DFT results

crystal, space group, system, theory, volume [Å³/atom], experimental value
strontium orthogermanate (Sr2GeO4), P21/m, -, AM05, 15.9, -
D022 VNi3, I4/mmm, +0.75% biaxial strain in the (001) plane, DFT-PBEsol, 10.8, unstrained VNi3 (I4/mmm): volume 11.14 Å³/atom (diffraction)
MgBiO3, R-3, +1% biaxial strain in the (10-10) plane, MACE-MPA-0 (machine-learned potential), 14.1, -
SrMg2InAl, I4mm, -, PET-OMAD-S (machine-learned potential), 26.1, -
CdHg2ZnTe4, P-4m2, +2% biaxial strain in the (110) plane, DFT-HSE06, 34.1, -
WPt2Cu, Pmmm, -, DFT-HSE06, 14.4, -
K2CaHfS4, P2/m, -, sX-LDA, 23.3, -
GeGaSbS, P3m1, -, SevenNet-0+D3(BJ) (machine-learned potential), 24.2, -